Computed values

formula & symmetry & theory & highest mode slope [cm-1/GPa] & highest mode Gruneisen parameter & least Gruneisen parameter of modes from 50 cm-1 & bulk modulus [GPa] & measured \\
\hline
stannite CuZn2GaSe4 & I-42m & DFT-r2SCAN & 5.4 & 1.50 & -1.1 & 67 & - \\
Ag2NiGaF7 & Imma & r2SCAN+U & 8.0 & 1.18 & -1.5 & 86 & - \\
Cs2KAl3F12 (cesium potassium aluminum fluoride) & R-3m & DFT-r2SCAN & 5.7 & 0.36 & 0.08 & 44 & - \\
Ba3Ti2O7 & Fmm2 & DFT-r2SCAN & 4.0 & 0.64 & -7.19 & 100 & - \\
NbCuO3F & P-1 & DFT-r2SCAN & 3.3 & 0.24 & -0.66 & 69 & - \\
CeHf3O8 (cerium hafnium oxide) & P1 & DFT-r2SCAN & 3.8 & 1.11 & 0.89 & 208 & - \\
n = 2 Ruddlesden–Popper Ti2Sr3O7 & - & DFT-r2SCAN & 6.3 & 1.41 & 0.29 & 154 & - \\
Ca3Al2Si2 (calcium aluminum silicide) & Immm & DFT-r2SCAN & 8.7 & 1.04 & 0.5 & 51 & - \\
Cr2MoF8 (chromium molybdenum fluoride) & C2/m & r2SCAN+U & 7.8 & 0.89 & -1.3 & 73 & - \\
AgZr2P3O12 & R-3c & DFT-r2SCAN & 6.7 & 0.65 & -17.9 & 117 & - \\
intermetallic Zr6Ru7Al16 & Fm-3m & DFT-r2SCAN & 4.4 & 1.78 & 0.8 & 157 & - \\
K2NiF4-type Ca2GeO4 & I4/mmm & DFT-r2SCAN & 10.5 & 2.22 & 0.25 & 155 & - \\
CoPdP (cobalt palladium phosphide) & P4/nmm & DFT-r2SCAN & 2.9 & 1.24 & 1.24 & 195 & - \\
Ga2Ag2TeS3 & C2 & DFT-r2SCAN & 8.6 & 1.48 & 0.5 & 59 & - \\
MgCuP4O12 & C2/c & DFT-r2SCAN & 4.5 & 0.23 & -0.1 & 67 & - \\
ZnBa2Si2O7 & C2/c & DFT-r2SCAN & 5.2 & 0.45 & 0.1 & 83 & - \\
BaNiO2 (barium nickel oxide) & Cmcm & r2SCAN+U & 4.1 & 0.58 & -0.09 & 84 & - \\
zincblende GaP & F-43m & DFT-r2SCAN & 5.0 & 1.23 & 1.23 & 88 & bulk modulus 88.7 GPa \\
Pt2YB2C & I4/mmm & DFT-r2SCAN & 6.8 & 1.08 & 0.81 & 217 & - \\
In2Ti2O7 (indium titanium oxide) & C2/m & DFT-r2SCAN & 6.2 & 0.97 & -3.4 & 138 & - \\
Mg2HgS3 & Fdd2 & DFT-r2SCAN & 7.8 & 1.21 & -1.1 & 59 & - \\
BaMg5As4 (barium magnesium arsenide) & P-3m1 & DFT-r2SCAN & 4.7 & 0.87 & 0.87 & 54 & - \\
Heusler SnNi2Sc & - & DFT-r2SCAN & 3.1 & 1.79 & 1.79 & 141 & - \\
YNi2Ge2 (yttrium nickel germanide) & I4/mmm & DFT-r2SCAN & 3.5 & 1.71 & 1.58 & 129 & - \\